According to LDA+U, TiBrCl [P4/nmm] has a magnetic moment of 0.7 μB per atom. According to DFT-PBE, LaBiRu2O6 [R3] has a magnetic moment of 0.2 μB per atom. At the DFT-PBE level, anatase vanadium(IV) oxide (on the lattice of TiO2) shows a magnetic moment of 0.3 μB per atom. According to TPSS, MoIrCoNi [Pmmm] (on the lattice of NbIrCoNi) has a magnetic moment of 0.3 μB per atom. At the rSCAN level, La2Co2O3Se2 [I4/mmm] (spins ferromagnetic) shows a magnetic moment of 0.7 μB per atom. At the DFT-PBEsol level, Li6CoPb2 [P-62m] shows a magnetic moment of 0.1 μB per atom. According to hybrid DFT (HSE06), a 2D sheet of GeCrTe3 (+3.2% biaxial strain in its plane) has a magnetic moment of 0.6 μB per atom. At the DFT-PBE level, CoZnOS [P3m1] (+2.4% biaxial strain in the (0001) plane, other dimensions held) shows a magnetic moment of 0.7 μB per atom. According to DFT-PBE, Mn2AlO4 [Imma] has a magnetic moment of 0.0 μB per atom. According to DFT-PBEsol, Nb2CrMnP2 [Pmn21] (+3% shear strain between [100] and [010]) has a magnetic moment of 0.5 μB per atom. According to DFT (r2SCAN), MnGeO4 [Cmmm] (on the lattice of MnSnO4) has a magnetic moment of 0.5 μB per atom. At the DFT-PBE level, Li3CuNi3O8 [R-3m] (remark: doubtful) shows a magnetic moment of 0.3 μB per atom. According to PBE+D3(BJ), VReS4 [P-3m1] (+1.5% biaxial strain in the (0001) plane) has a magnetic moment of 0.1 μB per atom. At the DFT-PBEsol level, Li2GaVO4 [C2/m] shows a magnetic moment of 0.2 μB per atom. According to DFT-PBE, CdCoO2 [Cmmm] has a magnetic moment of 0.0 μB per atom. At the optB88-vdW level, CoFeNi [P3m1] shows a magnetic moment of 1.6 μB per atom. Experiment gives Fe0.3333Co0.3333Ni0.3333 (alloy, Fm-3m) a saturation moment per atom of 1.7 μB (5 K, SQUID magnetometry). According to DFT-PBEsol, Fe2RuNi [P2/m] (on the lattice of Fe2CoNi) (remark: doubtful) has a magnetic moment of 0.8 μB per atom. At the DFT-PBE level, RhCo3 [Cmmm] (-0.8% biaxial strain in the (010) plane) shows a magnetic moment of 1.4 μB per atom. At the SCAN level, ScCuCo2S4 [P4/mmm] shows a magnetic moment of 0.4 μB per atom. At the DFT-PBE level, CuCo6Ni5 [P3m1] shows a magnetic moment of 1.1 μB per atom. At the DFT-PBE level, VFeP8 [C2/c] shows a magnetic moment of 0.1 μB per atom. At the DFT (LDA) level, NaFeO2 (sodium ferrite) [R-3m] shows a magnetic moment of 0.2 μB per atom. According to PBE+D3(BJ), Mo3ReS8 [P-6m2] (+1.5% biaxial strain in the (0001) plane) has a magnetic moment of 0.0 μB per atom. At the DFT (LDA) level, Cr4ZnSnC2 [P-6m2] shows a magnetic moment of 0.2 μB per atom. According to optB88-vdW, SrAgMnAs2 [I-4m2] (on the lattice of SrCuMnAs2) has a magnetic moment of 0.8 μB per atom. According to DFT-PBEsol, RhCo [P-6m2] (-1% biaxial strain in the (0001) plane) has a magnetic moment of 1.2 μB per atom. According to DFT-PBEsol, AgAuMn2As2 [P-4m2] has a magnetic moment of 1.2 μB per atom. At the WC level, MnFeCo4Ni2 [P3m1] shows a magnetic moment of 1.1 μB per atom. According to DFT-PBE, L12 VPt3 (-0.5% biaxial strain in the (111) plane) has a magnetic moment of 0.3 μB per atom. In experiments on unstrained VPt3 (Cu3Au type, Pm-3m), the saturation moment per atom is 0.0253 μB (atomically ordered). According to PBEsol0, NiBi2SnO6 [R3] has a magnetic moment of 0.2 μB per atom. At the DFT-PBEsol level, Ca2CoAg [P4/mmm] shows a magnetic moment of 0.2 μB per atom. According to TPSS, CoPt [P63/mmc] (spins ferromagnetic) has a magnetic moment of 1.1 μB per atom. When CoPt (L1_0, P4/mmm) is measured, the saturation moment per atom is 0.95 μB (sample only partially ordered, neutron diffraction).